Simulation summary

At the DFT-LDA level, tetragonal GaInY₂N₄ (#123) (remark: doubtful) shows a density of states within about 0.2 eV of the Fermi level of 0.082 states/eV per atom. According to DFT (PBEsol), orthorhombic ZrTiSi₄ (#22) (+3% shear strain between [100] and [010]) has a density of states within about 0.2 eV of the Fermi level of 0.352 states/eV per atom, an energy relative to the unstrained cell of 4.406 meV/atom and a shear stress of 3.126 GPa. According to DFT-LDA, trigonal InBNAs (#156) has a density of states within about 0.2 eV of the Fermi level of 0.380 states/eV per atom. According to DFT (PBE), trigonal NiCuIn₃ (#156) has a density of states within about 0.2 eV of the Fermi level of 0.266 states/eV per atom, a Drude plasma energy (mean over directions) of 5.438 eV, a Drude plasma energy (in the basal plane) of 5.791 eV, a Drude plasma energy (along c) of 4.654 eV, a resistivity times mean free path, ρλ (mean over directions) of 15.77 10⁻¹⁶ Ω m² and a resistivity times mean free path, ρλ (in the basal plane) of 14.20 10⁻¹⁶ Ω m². In experiments on unstrained CrTe (NiAs type, P63/mmc), the ordered moment is 2.45 μB (for Cr). According to DFT-LDA, NiAs-type CrTe (-3% biaxial strain in the (0001) plane, other dimensions held) has a density of states within about 0.2 eV of the Fermi level of 0.752 states/eV per atom, a mean Fermi velocity of 3.573 10⁵ m/s, a spin polarisation near the Fermi level of 23.90 % and a largest spin moment on one atom of 3.366 μB. In the lab, NbC (Fm-3m) shows a shear modulus of 167 GPa (average shear modulus), a Young's modulus of 488 GPa (room-temperature experiment of Brown et al. 1966), a C11 of 620 GPa (rock salt, single crystal) and a C12 of 200 GPa (rock salt, single crystal). At the AM05 level, rock-salt NbC shows a density of states within about 0.2 eV of the Fermi level of 0.357 states/eV per atom, a mean Fermi velocity of 8.275 10⁵ m/s, a shear modulus (Hill average) of 219.8 GPa, a Young's modulus (Hill average) of 538.4 GPa, an elastic constant C11 of 731.0 GPa and an elastic constant C12 of 124.0 GPa. At the DFT (PBE) level, orthorhombic Mn₂Ni₂N (#65) shows a density of states within about 0.2 eV of the Fermi level of 0.735 states/eV per atom and a largest spin moment on one atom of 2.769 μB. At the DFT (PBE) level, half-Heusler LuAuSn shows a density of states within about 0.2 eV of the Fermi level of 0.078 states/eV per atom. At the LAK level, orthorhombic PdAg₅Sn₂ (#25) shows a density of states within about 0.2 eV of the Fermi level of 0.283 states/eV per atom. At the LDA (VWN) level, GeCuPF (P4/mmm) (on the lattice of SnCuPF) shows a density of states within about 0.2 eV of the Fermi level of 0.243 states/eV per atom and a mean Fermi velocity of 9.177 10⁵ m/s. Measurements on Co (cubic close-packed (fcc), nanocrystalline, Fm-3m) find an ordered moment of 1.8 μB (film, 21.6 nm, for Co, 300 K, SQUID magnetometry). According to DFT (PBE), fcc Co has a density of states within about 0.2 eV of the Fermi level of 1.126 states/eV per atom, a mean Fermi velocity of 3.798 10⁵ m/s, a spin polarisation near the Fermi level of -73.50 % and a largest spin moment on one atom of 1.669 μB. At the PW91 level, rhombohedral Nb₄MoN₅ (#166) (at 5 GPa) (remark: doubtful) shows a density of states within about 0.2 eV of the Fermi level of 0.486 states/eV per atom. According to DFT (PBEsol), monoclinic AlBNSb (#8) has a density of states within about 0.2 eV of the Fermi level of 0.280 states/eV per atom. According to SCAN, orthorhombic TaNbN₂ (#44) has a density of states within about 0.2 eV of the Fermi level of 0.049 states/eV per atom. At the r2SCAN+rVV10 level, tetragonal Zn₂SSe (#129) shows a density of states within about 0.2 eV of the Fermi level of 0.162 states/eV per atom. At the DFT (PBEsol) level, cubic Be₂Si (#225) (+0.5% biaxial strain in the (001) plane) shows a density of states within about 0.2 eV of the Fermi level of 0.138 states/eV per atom, an energy relative to the unstrained cell of 0.111 meV/atom and a mean in-plane stress, positive in tension of 0.546 GPa.